How well do first-principles methods describe (C8H14N2)Cl2 (P-1)?

Volume
- calculated, r²SCAN+rVV10: 9.11 Å³/atom
- lab: 9.51 Å³/atom (100 K, diffraction)